{"formula": "AlGaO3", "sg": "R3m", "case": "+0.5% (0001) biaxial strain", "xc": "rev-vdW-DF2", "calculated lowest direct band-gap energy E_dir [eV]": 1.959, "measured": "AlGaO3 (alloy, R-3c): band gap 6.45 eV (film, XPS energy-loss onset)"}
{"formula": "YCsTe2", "sg": "R-3m", "xc": "PBE0@PBE", "calculated lowest direct band-gap energy E_dir [eV]": 3.445}
{"formula": "alpha-germanium monotelluride", "case": "at 4 GPa", "xc": "B3PW91", "calculated lowest direct band-gap energy E_dir [eV]": 1.103}
{"formula": "GaAlN2", "sg": "R3m", "case": "+1.6% biaxial strain in the (0001) plane, other dimensions held", "xc": "PBE0@PBE", "calculated lowest direct band-gap energy E_dir [eV]": 4.428}
{"formula": "InAl2N3", "sg": "P3m1", "xc": "HSE06", "calculated lowest direct band-gap energy E_dir [eV]": 2.319}
{"formula": "CdCl2", "sg": "R-3m", "case": "+2.4% biaxial strain in the (0001) plane, other dimensions held", "xc": "PBE+D3(BJ)", "calculated lowest direct band-gap energy E_dir [eV]": 3.462, "measured": "unstrained CdCl2 (R-3m): band gap 6.4 eV (single crystal, near-normal-incidence reflectance)"}
{"formula": "strontiofluorite (strontium fluoride)", "case": "at 6 GPa", "xc": "PBE", "calculated lowest direct band-gap energy E_dir [eV]": 7.263}
{"formula": "lithium barium fluoride", "sg": "Pm-3m", "case": "at 2 GPa", "xc": "PBE0@PBE", "calculated lowest direct band-gap energy E_dir [eV]": 9.721, "measured": "LiBaF3 (Pm-3m) at ambient pressure: optical gap 10.08 eV (single crystal, VUV absorption edge)"}